Simulation summary

At the r²SCAN level, monoclinic LiNi2RhO6 (C2/m, no. 12) (element: Li) shows an energy relative to competing phases after complete removal of lithium of 114 meV atom⁻¹.
According to r2SCANh, monoclinic lutetium oxyhydroxide (P2_1/m, no. 11) has a magnetic moment of 0.00 μB/atom.
According to r²SCAN, NaRh3B2 (P6/mmm) has a density of 7.68 g cm⁻³, an energy above the convex hull of competing phases of -44 meV atom⁻¹, a cohesive energy (E_coh) of 5.35 eV atom⁻¹ and a N(E_F) of 0.27 per eV per atom.
As measured, MoCl2 (Cmce) has a volume of 24.79 Å³/atom (diffraction). At the r2SCAN+D4 level, monoclinic molybdenum(II) chloride (C2/m, no. 12) shows an average volume per atom of 22.7 Å3/atom.
Measurements on AgCl (Fm-3m) find a smallest direct gap of 5.15 eV and a density of 5.5 g/cm³ (cerargyrite, specific gravity, rounded). At the HSEsol level, rock-salt silver chloride shows a calculated minimum direct energy gap of 4.49 eV, a density of 5.78 g cm⁻³ and an energy above the convex hull of competing phases of -84 meV atom⁻¹.
According to r²SCAN, Mg2FeCoSi2 (Pmc21) (remark: the magnetic order is undecided) has a magnetic moment of 0.31 μB/atom.
Experiment gives RuP4 (r (CdP4 type), P21/c) a density of 4.86 g/cm³ (298 K, X-ray density). According to r²SCAN, monoclinic ruthenium tetraphosphide (C2/c, no. 15) has a density of 4.80 g cm⁻³, an energy above the convex hull of competing phases of 45 meV atom⁻¹ and a cohesive energy (E_coh) of 4.45 eV atom⁻¹.
At the r2SCAN+U level, orthorhombic Cr2O3F (Amm2, no. 38) shows an E_form of -2.37 eV atom⁻¹.